First-principles data

| compound | space group | system | method | remark | result | measured |
|---|---|---|---|---|---|---|
| HfSnS2Se2 | C2 | As substituting for S (3-fold site), 1 in 8 | N12 | doubtful: it includes the strain energy of another functional's geometry | ΔE_sub 1.26 eV | - |
| B3Si | Imma | Co substituting for B (site 4 of 4), 1 in 48 | HSE | - | calculated largest eigenvalue gap in the neighborhood of the Fermi level 1.705 eV; calculated gap between the highest occupied and lowest unoccupied levels 1.705 eV | undoped B3Si (Imma): band gap = 2.0 eV (diffuse reflectance) |
| ordered Mg0.125Hg0.25Zn0.625S | P3m1 | aluminum dopant on a zinc site (site 4 of 5), sublattice concentration 1/15 | HSE | - | ΔE_sub 0.65 eV | - |
| Sr2O5I(001) | C2 | 5.6 Å thick layer | r²SCAN | - | calculated E_g 0.00 eV | - |
| tetragonal perovskite strontium hafnium oxide | - | platinum dopant on a hafnium site, 12.5% Pt substitution | HSE | - | calculated largest eigenvalue gap in the neighborhood of the Fermi level 3.950 eV; calculated gap between the highest occupied and lowest unoccupied levels 3.950 eV | undoped SrHfO3 (cubic perovskite, Pm-3m): band gap = 6.1 eV |
| Ti2Ni2CuAl5(100) | P4/mbm | 8.7 Å thick layer | HSE | - | DOS within ~0.2 eV of E_F 0.424 states/eV per atom | - |
| ordered Hf0.25Zr0.75O2 | P422 | - | GGA-PBEsol | - | mean clamped-ion dielectric constant 5.548; direction-averaged n(0) 2.355; n_e − n_o 0.050 | - |
| Y2NiF8 | C2/m | (110) surface, 5.5 Å film | r2SCAN+rVV10 | - | ionization potential 5.36 eV | - |
| CrIr3Ru2 | Amm2 | - | GGA-PBEsol | - | mean atomic volume 13.3 Å^3/atom | - |
| Cd5ZnS5Se | R3 | bromine dopant on a sulfur site (site 3 of 3), sublattice concentration 1/10 | LDA | - | calculated largest eigenvalue gap in the neighborhood of the Fermi level 0.806 eV; calculated gap between the highest occupied and lowest unoccupied levels 0.000 eV | - |
| ordered MoS0.25Se0.75Te | P1 | - | HSE | - | calculated largest eigenvalue gap in the neighborhood of the Fermi level 0.901 eV; calculated gap between the highest occupied and lowest unoccupied levels 0.901 eV | - |
| Nb2Ti3C5 | R-3m | neutral nitrogen in an interstitial position, 40-atom supercell | r2SCAN+SOC | - | DOS within ~0.4 eV of E_F 0.271 states/eV per atom | - |